Task: estimate the r2SCAN+D3(BJ)-ATM+SOC result for RbGaF3 in P-1 (remark: doubtful).
Answer: m_e* 1.11 m_e

Task: estimate the HSE03 result for an isolated sheet of Co2AsTe2 in P6_3/mmc, #194 (1-layer-thick film).
Answer: mean density of states in a window of roughly ±0.2 eV centred on E_F 0.170 states/eV per atom

Q: What does r2SCAN meta-GGA give for Ga substituting for Sn in InSnSb in P3m1 (11.1% Ga)?
A: The lattice parameter a is 4.323 Å, the unit-cell edge length c is 5.442 Å, the average nearest-neighbor distance at the 6-coordinate dopant site is 2.875 Å and the ΔV/V (per-atom volumes) is -0.610 %.

Task: estimate the r2SCAN meta-GGA result for the point defect Bi(Te) in caesium tellurite in P3, #143 (substituted fraction x = 1/6).
Answer: lattice parameter a 6.828 Å, unit-cell edge length c 7.973 Å, average nearest-neighbor distance at the 3-coordinate dopant site 2.019 Å and ΔV/V (per-atom volumes) 0.697 %

Task: estimate the HSE06 hybrid DFT result for Cd5Hg3S4Se4 in R3m, #160.
Answer: calculated width of the largest electronic gap close to E_F 0.669 eV and calculated E_gap (HOMO-LUMO) 0.669 eV

Task: estimate the DFT (PBEsol) result for a lanthanum oxide bromide(100) slab in P4/nmm, #129 (12.3 Å thick film).
Answer: valence band maximum below the vacuum level 5.57 eV

Task: estimate the r2SCAN meta-GGA result for Cs2AgNbS4 in Fddd, #70.
Answer: m_e* 4.24 m_e

Task: estimate the MACE-MPA-0 (machine-learned potential) result for Ti2Co3NiAl10 in Amm2.
Answer: bulk modulus B_0 129 GPa

Q: What does HSE06 hybrid DFT give for the (110) surface of Ir4CuAl5 in P4/mmm (8.4 Å film) (remark: doubtful: it includes the strain energy of another functional's geometry)?
A: The γ_surf is 1.99 J m-2.

Q: What does r2SCAN meta-GGA give for the point defect Cd(Co) (site 1 of 2) in YCo3O6 in C2/m, #12 (substituted fraction x = 1/9)?
A: The calculated width of the largest electronic gap close to E_F is 1.501 eV and the calculated E_gap (HOMO-LUMO) is 0.000 eV.

Task: estimate the r2SCAN meta-GGA result for CaPtAs in P-6m2, #187.
Answer: mean density of states in a window of roughly ±0.2 eV centred on E_F 0.481 states/eV per atom

Task: estimate the HSE06 hybrid DFT result for scandium sesquitelluride in R-3c, #167.
Answer: cell volume per atom 30.3 Å3/atom
When Sc2Te3 (Fddd) is measured, the volume is 29.41 Å³/atom (298 K, diffraction).

Task: estimate the HSE06 hybrid DFT result for a KGdPdO3(100) slab in C2/m, #12 (12.5 Å thick film).
Answer: net magnetization 1.17 Bohr magnetons per atom

Q: What does DFT (PBEsol) give for TiNb5Mo6 in Immm?
A: The mean density of states in a window of roughly ±0.4 eV centred on E_F is 0.853 states/eV per atom, the arithmetic mean of the Voigt and Reuss shear moduli is 69.68 GPa, the aggregate Young's modulus Y (VRH) is 189.4 GPa, the VRH Poisson's ratio is 0.359, the v_L (polycrystal) is 5.827 km s⁻¹ and the v_t (polycrystal) is 2.732 km s⁻¹.

Task: estimate the PET-OMat-S (machine-learned potential) result for SrCaMg6 in P4/mmm.
Answer: bulk modulus B_0 29 GPa

Q: What does WC give for calcium metavanadate in C2/c, #15?
A: The calculated band gap is 3.28 eV.

Task: estimate the r2SCAN meta-GGA result for Sn4Se4S in Cm.
Answer: average bond length from S to its 4 closest atoms 2.816 Å and average bond length from Se to its 4 closest atoms 2.879 Å

Task: estimate the r2SCAN meta-GGA result for the point defect Sb(Si) in ThSiSe in I4/mmm, #139 (substituted fraction x = 1/10) (remark: doubtful).
Answer: ΔE_sub -0.64 eV

Q: What does r2SCAN0 give for the point defect Nb(Si) in hexagonal diamond elemental silicon (substituted fraction x = 1/36)?
A: The calculated width of the largest electronic gap close to E_F is 0.743 eV, the calculated E_gap (HOMO-LUMO) is 0.000 eV, the net spin magnetic moment per cell is 1 μB and the maximum local spin moment is 0.671 μB.
In the lab, undoped Si (4H, P63/mmc) shows an optical gap of 1.2 eV (single crystal).

Task: estimate the DFT (PBEsol) result for AgSi2As3 in Cc, #9.
Answer: average bond length from Si to its 4 closest atoms 2.388 Å

Q: What does r2SCAN+SOC give for the (10-10) surface of NbMo6 in R-3 (10.2 Å film)?
A: The mean density of states in a window of roughly ±0.2 eV centred on E_F is 0.709 states/eV per atom.

Q: What does DFT-LDA give for the neutral point defect V(Zn) in Cu9ZnGa2 in P4/mmm, #123 (48 atoms per supercell, pure elements as reference) (remark: doubtful: it includes the strain energy of another functional's geometry)?
A: The formation energy E_f is 1.71 eV.

Q: What does r2SCAN meta-GGA give for an isolated sheet of ScSiSe3 in R-3, #148 (1-layer-thick film)?
A: The calculated minimum direct energy gap is 1.653 eV.

Task: estimate the r2SCAN meta-GGA result for an Au2Cu(001) slab in Pnma, #62 (8.3 Å thick film) (remark: doubtful).
Answer: electron work function 4.64 eV